Computed values

- C1 Ge1 Si1 Sn1 (space group Cm, #8), (001)-plane biaxial strain: +1.5%: PET-MAD-S 1.6 (machine-learned potential) volume 18.6 Å³/atom
- TaTi2VSi4 (space group Pmm2): DFT-PBE E_form -0.39 eV atom⁻¹
- CoNi (space group P4/mmm), +1.5% biaxial strain in the (001) plane, other dimensions held: DFT (LDA) N(E) within ~0.2 eV of EF 1.246 states/eV per atom, spin polarization near the Fermi level -71.90 %, maximum spin magnetic moment on a single atom 1.614 μB [measured: unstrained CoNi (Fm-3m): ordered moment = 1.8 μB (for Co, neutron diffraction)]
- ordered Mg0.5Zn0.5Sn2O5 (space group Amm2, #38), (001)-plane biaxial strain: -1%: PET-OMat-S (machine-learned potential) volume 13.4 Å³/atom
- B6 P1 (space group R-3m, #166): DFT (LDA) lowest Γ-point phonon frequency excluding acoustic modes (imaginary reported as negative) 331.8 cm^-1
- Ga6 S1 Se2 Te3, atomically thin sheet, uniaxial strain of +6% parallel to the shortest primitive vector: PBE+D3(BJ) (remark: doubtful) CBM depth below vacuum 4.60 eV
- chlorargyrite (AgCl), at a pressure of 1 GPa: DFT-r2SCAN volume 20.9 Å³/atom [measured: AgCl (Fm-3m) at ambient pressure: volume = 21.33 Å³/atom (diffraction)]
- K4ZnP2 (space group R-3m), +0.5% biaxial strain in the (0001) plane: DFT-PBEsol lowest Γ-point phonon frequency excluding acoustic modes (imaginary reported as negative) 51.51 cm^-1
- Al7 Cu1 (space group P-6m2, #187): DFT-PBEsol mass density 3.365 g cm⁻³, mean nearest-neighbour (NN) spacing 2.727 Å, lattice parameter a 2.812 Å, unit-cell parameter c 18.20 Å, ⟨dNN⟩ (Cu site, 6-fold coordination) 2.586 Å
- Fe1 N1 O2 Sr1 (space group P4/mmm, #123), (001)-plane biaxial strain: +2%: DFT-PBE volume 11.8 Å³/atom
- Ir1 Ni2 Pd1 Si4 (space group Pm, #6): DFT-PBEsol N(E) within ~0.2 eV of EF 0.243 states/eV per atom
- ordered Ga0.5Al0.5As0.5Sb0.5 (space group Pmm2, #25): HSE06+D3(BJ) (remark: doubtful: the step to a band edge, which was taken from another method's bands, may not hold here) theoretical Eg 0.83 eV
- B1 Co1 Fe1 (space group Ima2, #46), -3% equibiaxial strain in (001), other strain components zero: PET-OMat-S (machine-learned potential) energy relative to the unstrained structure 27.56 meV/atom, average in-plane stress (tensile positive) -17.31 GPa
- B2 AgSc (space group Pm-3m): PET-OMat-S (machine-learned potential) (remark: without LO-TO splitting) maximum zone-center phonon frequency (no LO-TO splitting) 159 cm^-1
- ordered InSe0.5S0.5 (space group P-6m2, #187): DFT (LDA) (remark: doubtful: it includes the strain energy of another functional's geometry) E_form -0.53 eV atom⁻¹
- Mg1 O3 Zn2 (space group P3m1, #156), (0001)-plane biaxial strain: +0.75%: PET-MAD-S 1.6 (machine-learned potential) volume 11.9 Å³/atom
- Ge2 Mn1 (space group Fmmm, #69): DFT-PBEsol (remark: not the ground state) net magnetic moment μ 0.00 Bohr magnetons per atom
- ordered GaSe0.5S0.5, atomically thin sheet, -1% in-plane biaxial strain: DFT-PBEsol lowest Γ-point phonon frequency excluding acoustic modes (imaginary reported as negative) 60.31 cm^-1
- TaWMo2Si8 (space group Cmm2), at 3 GPa: DFT-PBEsol theoretical Eg 0.00 eV
- ordered Ga0.25Al0.75P0.75As0.25 (space group Pmm2, #25): DFT (LDA) theoretical Eg 1.32 eV
- CsRbGa6 (space group Cm): PBE0@PBE (remark: doubtful: the k-points may have missed a band edge, or a crossing of bands) theoretical Eg 1.10 eV
- ordered Cs0.5Rb0.5F (space group P4/mmm, #123): DFT-HSE06 theoretical lowest direct bandgap 8.107 eV
- B1 CeS, in the LaS lattice: MACE-MPA-0 (machine-learned potential) shear modulus (VRH average) 35.97 GPa, aggregate Young's modulus Y (VRH) 86.74 GPa, stiffness matrix element C11 130.3 GPa, stiffness matrix element C12 8.52 GPa, stiffness matrix element C44 24.92 GPa, Voigt-Reuss-Hill Poisson ratio ν_VRH 0.206
- Br2 Mn1 (space group P-3m1, #164): vdW-DF2 (remark: not the ground state) volume 29.0 Å³/atom
- Co2P (space group Fm-3m): DFT-PBEsol lowest Γ-point phonon frequency excluding acoustic modes (imaginary reported as negative) 311.7 cm^-1
- As1 In3 Sb2 (space group I-4m2, #119): PET-MAD-S 1.6 (machine-learned potential) (remark: without LO-TO splitting) maximum zone-center phonon frequency (no LO-TO splitting) 196 cm^-1
- Cl1 La1 Te1 (space group P4/nmm, #129), under uniaxial strain of -3.6% in the [110] direction: DFT-r2SCAN (remark: without LO-TO splitting) maximum zone-center phonon frequency (no LO-TO splitting) 269 cm^-1
- 4H-ZnS (space group P63mc): DFT-PBE structural energy difference relative to the R3m form 0.30 meV/atom
- WC-type MoP, (0001)-plane biaxial strain: -1.2%: DFT-PBEsol lattice parameter a 3.171 Å, unit-cell parameter c 3.197 Å, mass density 7.572 g cm⁻³, mean nearest-neighbour (NN) spacing 2.430 Å, shortest P–X distance (X in the first shell) 2.430 Å, maximum first-shell P–neighbour separation r_max 2.430 Å [measured: unstrained MoP (P-6m2): density = 7.34 g/cm³; unstrained MoP (hP2, P-6m2): a = 3.23 Å]
- Si9 Sn5 (space group Imm2, #44): DFT-PBEsol N(E) within ~0.4 eV of EF 0.134 states/eV per atom
- β-HGaO2: DFT-PBE (remark: doubtful) hole effective mass mh* harmonically averaged over directions 1.056 mₑ
- Cl6 K1 P1 Sn2 (space group P4/mmm, #123): PET-OMAD-S (machine-learned potential) E_form -0.58 eV atom⁻¹